{"formula": "GaAl2SbAs2", "sg": "I-4m2, no. 119", "case": "P = 2 GPa", "xc": "PBE", "volume per atom [Å3/atom]": 25.0}
{"formula": "InAlN2", "sg": "P-6m2, no. 187", "case": "P = 8 GPa", "xc": "PBE", "volume per atom [Å3/atom]": 12.4}
{"formula": "LiCuCl2", "sg": "R-3m, no. 166", "case": "P = 9 GPa", "xc": "r2SCAN+D3(BJ)", "volume per atom [Å3/atom]": 14.2}
{"formula": "MgZnO2", "sg": "P3m1, no. 156", "case": "P = 3 GPa", "xc": "vdW-DF-cx", "volume per atom [Å3/atom]": 11.8}
{"formula": "CuPt-ordered Ga2AsSb", "xc": "RPBE", "volume per atom [Å3/atom]": 27.7}
{"formula": "ScInSn", "sg": "F-43m, no. 216", "xc": "PBEsol", "volume per atom [Å3/atom]": 26.2}
{"formula": "Sn3Ge4Si3", "sg": "Cm", "case": "+1.6% biaxial strain in the (100) plane", "xc": "GFN1-xTB (tight binding)", "volume per atom [Å3/atom]": 26.3}
{"formula": "CsCl (caesium chloride)", "sg": "Pm-3m, no. 221", "case": "ε_biax = -3% in the (110) plane", "xc": "PET-OMAD-S (machine-learned potential)", "volume per atom [Å3/atom]": 32.2, "observed": "unstrained CsCl (Pm-3m): volume = 35.04 Å³/atom (diffraction)"}
{"formula": "HfVO4", "sg": "Pmmn, no. 59", "case": "P = 8 GPa", "xc": "PBEsol", "volume per atom [Å3/atom]": 9.6}
{"formula": "ZrTiSi4", "sg": "F222", "case": "-1.6% biaxial strain in the (010) plane", "xc": "PBEsol", "volume per atom [Å3/atom]": 14.7}
{"formula": "PdCo2IrGe2", "sg": "P-6m2, no. 187", "xc": "PET-OMat-S (machine-learned potential)", "volume per atom [Å3/atom]": 13.6}
{"formula": "Ag4Bi4Se7S", "sg": "R3m, no. 160", "xc": "SevenNet-l3i5 (machine-learned potential)", "volume per atom [Å3/atom]": 25.0}
{"formula": "Sn2NF", "sg": "Pmn21", "xc": "rev-vdW-DF2", "volume per atom [Å3/atom]": 18.9}
{"formula": "InGaAl2N4", "sg": "Cm, no. 8", "case": "+3% [001] uniaxial strain", "xc": "PBE+D4", "volume per atom [Å3/atom]": 12.1}
{"formula": "Sc3AlGaN5", "sg": "Imm2, no. 44", "case": "ε_biax = +2.25% in the (010) plane", "xc": "PBE", "volume per atom [Å3/atom]": 10.9}
{"formula": "cubic strontium hafnium oxide", "case": "-0.8% [110] uniaxial strain", "xc": "SevenNet-0 (machine-learned potential)", "volume per atom [Å3/atom]": 14.2}